Computed values

HSE06+D3 run on ordered Si₀.₅Ge₀.₅Cl₂ (space group Pmn2₁, orthorhombic) finished: volume = 30.4 Å³/atom
DFT (LDA) run on BeOsSi (space group I4mm, tetragonal) finished: volume = 11.0 Å³/atom
SCAN+rVV10 run on SiC (space group Cmmm, orthorhombic), -0.8% biaxial strain parallel to (001) finished: volume = 14.2 Å³/atom; vs lab value: unstrained SiC (R3m): volume 10.33 Å³/atom (diffraction)
vdW-DF run on ordered Hf₀.₅Zr₀.₅Ni₂ (space group F4̄3m, cubic) finished: volume = 14.5 Å³/atom
LAK run on ordered Si₀.₅Ge₀.₁Sn₀.₄ (space group R3m, rhombohedral) finished: volume = 27.1 Å³/atom
optB88-vdW run on Ba2PbSnSe3S (space group Pm) finished: volume = 33.0 Å³/atom
PET-OMAD-S+D3(BJ) (machine-learned potential) run on InGa5BAs7 (space group R3m), -1.5% uniaxial strain along [0001] finished: volume = 21.3 Å³/atom
SevenNet-0 (machine-learned potential) run on MgBePb₂P₂As₂ (space group P1, triclinic) finished: volume = 25.9 Å³/atom
DFT-r2SCAN run on Zr₂BC (space group Amm2, orthorhombic) finished: volume = 12.7 Å³/atom
PET-OMAD-S+D3(BJ) (machine-learned potential) run on LiCuInAlTeS₃ (space group P1, triclinic) finished: volume = 21.2 Å³/atom
PET-OMat-S (machine-learned potential) run on monoclinic Y₂O₃ finished: volume = 14.0 Å³/atom; vs lab value: Y2O3 (Ia-3): volume 14.87 Å³/atom (diffraction)
DFT-PBEsol run on MgSn2Bi2 (space group Cmc21) finished: volume = 28.4 Å³/atom
DFT-r2SCAN run on CuGaCl4 (space group I-4), -1% biaxial strain in the (001) plane finished: volume = 24.9 Å³/atom; vs lab value: unstrained CuGaCl4 (P-42c): volume 24.90 Å³/atom (288 K, diffraction)
DFT-r2SCAN run on Zr₃N₂S (space group P6₃/mmc, hexagonal) finished: volume = 13.8 Å³/atom
PET-MAD-S 1.6 (machine-learned potential) run on Sc₂C (space group R3̄m, rhombohedral) finished: volume = 17.6 Å³/atom
DFT-PBEsol run on Ni₃PdC (space group Pm3̄m, cubic) finished: volume = 10.6 Å³/atom
DFT-r2SCAN run on PdCdF₆ (space group R3̄, rhombohedral) finished: volume = 13.5 Å³/atom; vs lab value: volume 13.40 Å³/atom (diffraction)
DFT-PBEsol run on SrCa5O6 (space group C2/m), -1% biaxial strain in the (001) plane finished: volume = 13.9 Å³/atom
PET-OMAD-S (machine-learned potential) run on rock-salt ZnO finished: volume = 9.7 Å³/atom; vs lab value: ZnO (P63mc): volume 11.90 Å³/atom (293 K, diffraction)
DFT-HSE06 run on In6AsP2Sb3 (space group C2/m) finished: volume = 24.6 Å³/atom
DFT-r2SCAN run on stannite Cu₂CdSnSe₄ (space group I4̄2m, tetragonal) finished: volume = 24.6 Å³/atom; vs lab value: volume 24.26 Å³/atom (diffraction)
DFT-r2SCAN run on SrBeSbH (space group P3m1, trigonal), uniaxial [0001] strain of +1.5% finished: volume = 19.4 Å³/atom
vdW-DF3-opt2 run on Ba₂TcH₇ (space group Cm, monoclinic) finished: volume = 14.0 Å³/atom
DFT-r2SCAN run on In3BN4 (space group P-43m) finished: volume = 12.5 Å³/atom